Cs2NaYI6 (P21/c): theory against experiment

Band gap: measured: 3.65 eV (optical gap, powder, diffuse reflectance) | calculated: r2SCAN meta-GGA 3.75 eV; HSE06 hybrid DFT 4.37 eV